Calculated properties

Crystal & Symmetry & System & Functional & Remark & RI & Optical anisotropy Δn & measured \\
\hline
rock-salt MgS & Fm-3m & on the r2SCAN structure & r²SCAN with independent particles and G0W0's gap, at long wavelengths & - & 2.16 & 0.000 & refractive index = 2.268 (at 589 nm, 298 K) \\
dolomite CaMg(CO3)2 & R-3 & - & revPBE+D3 & of the electrons alone, at long wavelengths & 1.66 & 0.190 & refractive index = 1.626 (dolomite, single crystal, at 589 nm, mean of the principal indices), size of the birefringence = 0.179 (dolomite, at 589 nm) \\
rock-salt silver(I) chloride & - & geometry: r2SCAN & r²SCAN with independent particles and r²SCAN's gap, at long wavelengths & - & 2.17 & 0.000 & refractive index = 2.071 (cubic, 293 K) \\
bismuth oxyselenide (Bi$_{2}$O$_{2}$Se) & I4/mmm & - & HSE06+D3 & of the electrons alone, at long wavelengths & 3.23 & 0.401 & - \\
phenakite (beryllium silicate) & - & - & DFT-PBEsol & of the electrons alone, at long wavelengths & 1.71 & 0.0152 & refractive index = 1.654 (phenacite, at 589 nm, single listed index), size of the birefringence = 0.016 (phenakite, single crystal, at 589 nm) \\
geikielite (MgTiO3) & R-3 & on the r2SCAN+D4 structure & DFT-r2SCAN & of the electrons alone, at long wavelengths & 2.09 & 0.271 & refractive index = 2.19 (geikielite (hexagonal), mean index) \\
chalcopyrite-type zinc tin phosphide & - & geometry: r2SCAN & DFT-HSE06 & on the structure from r²SCAN, of the electrons alone, at long wavelengths & 3.12 & 0.00844 & - \\
stibnite Sb2S3 & Pnma & on the r2SCAN+rVV10 structure & DFT-r2SCAN & of the electrons alone, at long wavelengths & 3.34 & 0.909 & refractive index = 3.308 (at 1550 nm, crystalline state, ellipsometry), size of the birefringence = 0.37 (stibnite, single crystal, at 431 nm, difference of two measured principal indices) \\
B1 lithium chloride & - & - & r²SCANh & of the electrons alone, at long wavelengths & 1.67 & 0.000 & refractive index = 1.662 (at 589.3 nm, immersion method) \\
γ-silver(I) iodide & - & - & DFT-PBEsol & of the electrons alone, at long wavelengths & 2.36 & 0.000 & refractive index = 2.22 (sphalerite, at 589 nm); AgI (iodyrite, P63mc): size of the birefringence = 0.01 (single crystal, at 589 nm) \\
orthorhombic thulium orthoferrite & - & - & DFT-PBE & of the electrons alone, at long wavelengths & 3.48 & 0.243 & - \\
BaTi4O9 & Pmmn & - & DFT-HSE06 & of the electrons alone, at long wavelengths & 2.17 & 0.0518 & refractive index = 2.38 (orthorhombic, at 589 nm, least principal value) \\
β-GaS & P63/mmc & on the r2SCAN+rVV10 structure & DFT-HSE06 & on the structure from r²SCAN+rVV10, of the electrons alone, at long wavelengths & 2.39 & 0.330 & refractive index = 2.715 (at 633 nm) \\
CdCl2-type nickel dichloride & - & - & DFT-PBE & of the electrons alone, at long wavelengths & 2.05 & 0.621 & - \\
wulfenite (lead(II) molybdate) & - & - & r²SCAN0 & of the electrons alone, at long wavelengths & 2.10 & 0.0706 & refractive index = 2.4 (wulfenite, at 589 nm, single value listed), size of the birefringence = 0.121 (wulfenite, at 589 nm) \\
bismuth iron molybdate (Bi$_{3}$FeMo$_{2}$O$_{12}$) & C2/c & at the r2SCAN-D3 optimized geometry & DFT-HSE06 & on the structure from r²SCAN+D3, of the electrons alone, at long wavelengths & 2.28 & 0.0969 & - \\